First-principles data

At the a calculation of effective masses (r2SCAN on HSE06's structure, without spin-orbit coupling) level, La2MgGeO6 (space group R-3) shows a hole effective mass in the lightest direction of 1.24 m0, an effective hole mass m_h* along the direction of largest mass of 2.52 m0, a VB1–VB2 splitting at the VBM of 0.32 eV, a closest approach in energy of the next band to the lowest conduction band in the vicinity of the CBM of 0.00 eV and a minimum energy spacing between the highest and second-highest valence bands near the band edge of 0.14 eV.
According to r2SCAN+D4, TiBr2F2 (space group I4/mmm) has a volume per atom of 22.9 Å³/atom.
At the DFT-PBEsol level, LaCoIn₅ (space group P4/mmm) shows a logarithmic average phonon frequency ω_log of 12.1 meV and a λ_ep⟨(ħω)²⟩ of 43 meV².
According to DFT-r2SCAN, Rh₄InAs₃ (space group Imm2) has a magnetic moment per atom of 0.00 Bohr magnetons per atom.
At the DFT-HSE06 level, Li3SbS4 (space group Pmn21) shows a computed smallest direct gap of 3.42 eV and a computed E_gap with SO coupling of 3.32 eV.
According to r2SCAN+rVV10, PdH (space group P63/mmc) has a largest principal value of the plasma frequency tensor of 7.16 eV and a plasma frequency anisotropy (ω_p,max − ω_p,min) of 0.65 eV.
At the DFT-PBEsol level, Zr₄RuOs₃ (space group I4/mmm) shows a phonon-limited resistivity along the most conductive direction at room temperature of 4.77 μΩ-cm and a ratio of the largest to the smallest principal resistivity of 1.04.
According to DFT-r2SCAN, hexalithium uranate (space group R3̄m) has a formation enthalpy of -2.57 eV/atom.
As measured, TaSi2 (P6422) has a volume of 14.47 Å³/atom (diffraction). At the r2SCAN+rVV10 level, tantalum disilicide (space group Cmcm) shows a volume per atom of 14.8 Å³/atom.
According to optB86b-vdW, KTa₃Te₆ (space group R3̄) has a magnetic moment per atom of 0.00 Bohr magnetons per atom.
According to DFT-HSE06, Mg4ReN5 (space group I4/m) has a computed smallest direct gap of 1.14 eV.
At the DFT-r2SCAN level, BiTi₂NS₂ (space group R3̄m) shows a D_calc of 6.27 g/cm^3, an energy relative to competing phases of 99 meV/atom, a crystal binding energy relative to isolated atoms of 5.02 eV/atom and a density of states at the Fermi level of 0.35 per eV per atom.
According to DFT-PBEsol, rock-salt yttrium(III) phosphide has a phonon-limited resistivity along the most conductive direction at room temperature of 19.48 μΩ-cm, a ratio of the largest to the smallest principal resistivity of 1.00, a phonon contribution to the electrical resistivity at 77 K (Ziman formula) of 1.49 μΩ-cm, a temperature coefficient of resistivity (TCR) due to electron-phonon scattering at room temperature of 0.41 % per K, a τ_Drude(300 K) of 39.0 fs and a DFT-PBEsol intraband plasma frequency of 2.54 eV.
According to DFT-r2SCAN, ScRh2B2 (space group P31) has a volume per atom of 11.7 Å³/atom.
At the Boltzmann equation in PET-MAD (on a structure that the potential relaxed and DFT didn't) level, RaGeTeO₆ (space group P312) (temperature: 300) shows a mean free path above which phonons carry half of the heat at room temperature (Boltzmann transport, machine-learned potential) of 24.6 nm.
According to Boltzmann equation in PET-MAD (on a structure that the potential relaxed and DFT didn't), thorium nitride fluoride (space group P4/nmm) (temperature: 300) has a direction-averaged lattice thermal conductivity at room temperature from the phonon BTE with a machine-learning interatomic potential of 3.60 W m⁻¹ K⁻¹, a lattice thermal conductivity (LTC) along the highest-LTC direction, MLFF-based BTE, 300 K of 4.60 W m⁻¹ K⁻¹, a min. principal κ_L (300 K, BTE, MLIP) of 1.60 W m⁻¹ K⁻¹, a highest-to-lowest directional ratio of lattice thermal conductivity κ_l at room temperature obtained by solving the BTE with a machine learning potential (MLP) of 2.92, an average lattice thermal conductivity without isotope scattering at room temperature from the Boltzmann transport equation with a machine-learned interatomic potential of 3.60 W m⁻¹ K⁻¹ and a mean relative phonon linewidth at room temperature (BTE, machine-learning potential) of 7.3 %.
As measured, K4HgAs2 (R-3m) has a volume of 37.93 Å³/atom (diffraction). According to DFT-r2SCAN, K₄HgAs₂ (space group R3̄m) has a volume per atom of 38.1 Å³/atom.
According to DFT-HSE06, HgBF₄ (space group C2/m) has a computed band gap of 4.45 eV.
At the r2SCAN with independent particles and HSE06's gap, at 589 nm level, KSbO₂ (space group C2/c) (gap: HSE06, wavelength: 589, thickness: 500) shows a real part of the refractive index at 589 nm (provided the direct gap exceeds the photon energy) of 2.02 and a birefringence at 589 nm (if below the direct band gap) of 0.219.
At the DFT-r2SCAN level, ordered Cs₀.₅Rb₀.₅N₃ (space group R3̄m) shows a magnetic moment per atom of 0.00 Bohr magnetons per atom.
At the DFT-r2SCAN level, LaNi₂Rh₃H₆ (space group P3m1) shows a magnetic moment per atom of 0.00 Bohr magnetons per atom.
At the DFT-r2SCAN level, Lu₃CuSiS₇ (space group P6₃) shows a maximum thickness-extensional electromechanical coupling k_t² of 21.3 %, a maximum longitudinal piezoelectric strain coefficient of 48.7 pC/N, a highest longitudinal piezoelectric stress constant of 1.58 C m⁻², a highest e31,f of a substrate-clamped film of 1.55 C m⁻², a highest longitudinal piezoelectric g constant of 224.9 mV m/N and a max. harvester FoM e31,f²/ε of 14.3 GPa.
At the r2SCAN, of the electrons alone, at long wavelengths level, DySc(BO₃)₂ (space group C2) shows an index of refraction (n) of 1.835 and a Δn of 0.082.
At the r2SCAN+rVV10 level, Pb₂(NO₃)F₃ (space group Cm) shows a formation enthalpy of -1.58 eV/atom.
According to DFT-HSE06, Na5H5B6O14 (space group P-1) has a computed band gap of 6.05 eV.
At the DFT-r2SCAN level, La₂PI₂ (space group P3̄m1) shows an electron-phonon resistivity at 300 K of 55.1 μΩ-cm.
At the Boltzmann equation in r2SCAN level, Li₃Y₂Co₉O₁₈ (space group C2/m) shows a ratio of coherence conductivity κ_c to total lattice thermal conductivity κ_L at room temperature (BTE with the r2SCAN functional) of 2 %, a κ_l,avg (300 K, phonon BTE, r2SCAN) of 23.46 W m⁻¹ K⁻¹, a κ_L,max/κ_L,min (r2SCAN, 300 K) of 4.1, a lowest directional κ_L at room temperature (r2SCAN) of 8.17 W m⁻¹ K⁻¹ and a mean fractional phonon linewidth ⟨Γ/ω⟩ at room temperature from r²SCAN of 0.8 %.
According to DFT-r2SCAN, LiMg₂In₂ (space group C2/m) has a formation enthalpy of -0.18 eV/atom.
At the r2SCAN, of the electrons alone, at long wavelengths level, PbBeO2 (space group C2221) shows an index of refraction (n) of 2.245 and a Δn of 0.099.
At the PBEsol, quasi-harmonic to first order level, Ti₂ZnC MAX phase shows a mean linear CTE (300–1000 K, PBEsol) of 10.6 ppm/°C, an average linear thermal expansion coefficient at room temperature (PBEsol) of 9.5 ppm/°C and an average Grüneisen parameter at room temperature (PBEsol) of 1.45.
At the PBEsol with the coupling to phonons level, Zr₂MoAu (space group P4/mmm) shows a γ of 11.68 mJ/(mol K²).
According to PBE0, NaZnNb3O9 (space group Cc) has a computed smallest direct gap of 3.98 eV and a D_calc of 4.99 g/cm^3.